When Au2 Hg1 S1 Se3 Si1 [Cm] is calculated with BEEF-vdW, the harmonic mean of the directional hole effective masses is 0.525 m0, the Hill shear modulus is 6.28 GPa, the Hill-averaged Young's modulus is 16.25 GPa, the isotropic Poisson ratio (VRH) is 0.295 and the polycrystalline longitudinal sound velocity is 1.790 km/s.

When MnRuNiAl [F-43m] (+2.25% uniaxial strain along [001], other dimensions held) is calculated with HSE06 hybrid DFT, the calculated VBM–CBM gap is 0.00 eV.

When PdSnF6 [R-3] (+0.75% biaxial strain in the (0001) plane) is calculated with PET-MAD-S 1.6 (machine-learned potential), the elastic strain energy is 0.139 meV/atom and the mean in-plane stress σ∥ (positive = tensile) is 0.197 GPa.

We ran DD-RSH-CAM on Ga1 Nb1 O4 [F4̄3m] and found that its calculated Eg^dir is 9.342 eV.

When Ba1 Pd1 Si2 Sn1 [I4mm] is calculated with GGA-PBEsol, the D(E) averaged from about 0.2 eV below to about 0.2 eV above EF is 0.358 states/eV per atom, the Hill shear modulus is 40.98 GPa, the Hill-averaged Young's modulus is 105.0 GPa, the elastic stiffness constant C11 is 129.9 GPa, the elastic stiffness constant C12 is 56.59 GPa and the elastic stiffness constant C13 is 55.81 GPa.

We ran HSE06+BSE on O6 Sb1 Sc1 Zn2 [R3] (uniaxial strain ε = +3.6% along [0001]) and found that its refractive index n at 589 nm with electron-hole interaction is 2.066.

When C2 N1 Zr3 [I4/mmm] is calculated with GGA-PBEsol, the formation energy is -1.30 eV/atom.

When Ag2 Na1 Rb1 Te2 [P3̄m1] is calculated with GGA-PBEsol, the harmonic mean of the directional hole effective masses is 0.123 m0, the Hill shear modulus is 14.70 GPa, the Hill-averaged Young's modulus is 37.42 GPa, the elastic stiffness constant C11 is 78.35 GPa and the elastic stiffness constant C12 is 31.78 GPa.

We ran HSE06 hybrid DFT on Se2 Zr1 [P2₁/m] and found that its calculated VBM–CBM gap is 1.29 eV. Experiment gives Se2 Zr1 (P-3m1) a band gap of 1.18 eV.

When Ge2 In1 Li1 O6 [R3] is calculated with r²SCAN+rVV10, the average electron effective mass is 0.28 m0.

We ran HSE06 hybrid DFT on Ag1 Al2 Li1 Te4 [I4̄2m] and found that its average volume per atom is 30.1 Å3/atom.

When Al2 Ba1 O6 Zr1 [P3̄m1] is calculated with r²SCAN+rVV10, the average volume per atom is 12.7 Å3/atom.